| Crystal | Symmetry | Case | measured | Functional | Result |
|---|---|---|---|---|---|
| Li2VNbO6 | Amm2 | - | - | r2SCAN0 | calculated minimum direct band gap 4.898 eV |
| tetragonal Sr2HfSnO6 | I4/m | - | - | PBE0@PBE | calculated minimum direct band gap 6.338 eV |
| trigonal ordered ZnS0.5Se0.5 | P3m1 | at 0.5 gigapascals | - | DFT-HSE06 | calculated minimum direct band gap 2.765 eV |
| tetragonal AgBS2 | I-42d | - | - | PBE0@PBE | calculated minimum direct band gap 3.918 eV |
| rhombohedral PbAl2ZrO6 | R32 | constrained to the BaAl2ZrO6 lattice | - | HSE06@PBE | calculated minimum direct band gap 4.363 eV |
| rhombohedral YC3O6H3 | R3m | - | - | DFT-HSE06 | calculated minimum direct band gap 5.712 eV |
| trigonal ordered Ge0.4Si0.6C | P3m1 | - | - | DFT-HSE06 | calculated minimum direct band gap 4.210 eV |
| orthorhombic ordered CuTa0.5Nb0.5S3 | Pmc21 | +1.6% strain applied along the [010] axis | - | r2SCAN0 | calculated minimum direct band gap 1.950 eV |
| titanium dioxide-II | - | -2% strain applied along the [010] axis | unstrained TiO2 (anatase, I41/amd): smallest direct gap = 3.5 eV | DFT-HSE06 | calculated minimum direct band gap 4.112 eV |
| cubic potassium hexafluoroplumbate | Fm-3m | - | - | HSE06@PBE | calculated minimum direct band gap 5.501 eV |
| alpha-SnSe | Pnma | +0.75% uniaxial strain along [010] | unstrained SnSe (orthorhombic, Pnma): smallest direct gap = 1.2 eV (300 K) | GW (G0W0 from PBE) | calculated minimum direct band gap 0.976 eV |
| rhombohedral Pb7S4Se3 | R-3m | R-3m chemical order, 14% hetero-pairs | - | DFT-PBE | calculated minimum direct band gap 0.550 eV |
| orthorhombic ordered Zr0.75Ti0.25O2 | C222 | -2.25% biaxial strain in (100), no Poisson relaxation | - | DFT-PBE | calculated minimum direct band gap 3.074 eV |
| cubic ordered Mg2Sn0.5Si0.5O4 | F-43m | - | - | PBE+U | calculated minimum direct band gap 3.246 eV |
| NaLiAl2O4 | C2/m | - | - | HSE06@PBE | calculated minimum direct band gap 7.454 eV |
| trigonal Al3PAsSb | P3m1 | +2% strain applied along the [11-20] axis | - | SCAN | calculated minimum direct band gap 0.826 eV |
| cubic perovskite cesium strontium fluoride | - | - | - | r2SCAN+D3(BJ) | calculated minimum direct band gap 7.181 eV |
| GeSi3C4 | P3m1 | - | - | DFT-PBE | calculated minimum direct band gap 3.280 eV |
| CsMnI3 | P63/mmc | +3% biaxial strain in the (0001) plane, other dimensions held | unstrained CsMnI3 (P63/mmc): ordered moment = 3.7 μB (powder, for Mn, neutron diffraction) | DFT-HSE06 | calculated minimum direct band gap 4.002 eV; largest on-site spin moment 4.523 μB |
| hexagonal germanium carbide | P63/mmc | at 2 gigapascals | - | PBE0 | calculated minimum direct band gap 1.537 eV |
| tetragonal Sr2ZrSnO6 | P4/mmm | - | - | HSE06@PBE | calculated minimum direct band gap 4.489 eV |
| trigonal Ga2AlN3 | P3m1 | -1.5% biaxial strain in (0001), no Poisson relaxation | Ga2AlN3 (alloy, P63mc): band gap = 4.09 eV (film, photoluminescence peak) | HSE06@PBE | calculated minimum direct band gap 3.857 eV |
| GaAl4P5 | Imm2 | - | - | DFT (LDA) | calculated minimum direct band gap 1.482 eV |
| Sn3PO4F3 | R3 | +1% biaxial strain in the (0001) plane | unstrained Sn3PO4F3 (R3): band gap = 4.31 eV (powder, 295 K, diffuse reflectance) | HSE06@PBE | calculated minimum direct band gap 5.051 eV |